| Compound | Space group | Case | Functional | Remark | Volume [Å³/atom] | experiment |
|---|---|---|---|---|---|---|
| Mg4ZnSiAl4 | Pmmm | superlattice with a 1 + 1 repeat | MS0 | - | 18 | - |
| NbS | P-6m2 | - | DFT-PBEsol | - | 15 | volume = 15.55 Å³/atom (diffraction) |
| TaRh | Pmma | - | hybrid DFT (HSE06) | - | 16 | - |
| CoRhPt4 | Cmmm | superlattice with a 1 + 1 repeat | DFT-PBEsol | - | 14 | - |
| Mg2LaSmCu4 | P-6m2 | 1 + 1 superlattice | DFT-PBEsol | - | 20 | - |
| SnSeS | P3m1 | 3 + 3 superlattice | rVV10 | - | 25 | - |
| AgAl2S3Br | Cm | - | PET-OMAD-S (machine-learned potential) | - | 23 | - |
| Fe4Co2MnNi | Pmmm | 1 + 1 superlattice | SevenNet-l3i5 (machine-learned potential) | doubtful: it relaxed to a cell whose proportions differ from the given one's by over 8% | 11 | - |
| NiAs-type AlAs | - | - | PET-MAD-S 1.6 (machine-learned potential) | - | 18 | AlAs (F-43m): volume = 22.67 Å³/atom (diffraction) |
| Ti3Ge | Cmcm | - | PET-OMat-S (machine-learned potential) | - | 16 | - |
| MnCoFe2 | P4/mmm | superlattice with a 2 + 2 repeat | PET-OMat-S (machine-learned potential) | - | 11 | - |
| AgCuAuInBi2 | Pmm2 | 1 + 1 superlattice | r²SCAN-L | - | 24 | - |
| ScBi | P63/mmc | - | MACE-MPA-0 (machine-learned potential) | - | 28 | - |
| MoCoIr2 | P4/mmm | - | hybrid DFT (HSE06) | - | 13 | - |
| Ir3Sn | Pm-3m | - | DFT (r2SCAN) | doubtful | 16 | - |
| Sr4AgAuO4F2 | C2/m | - | SevenNet-l3i5 (machine-learned potential) | - | 20 | - |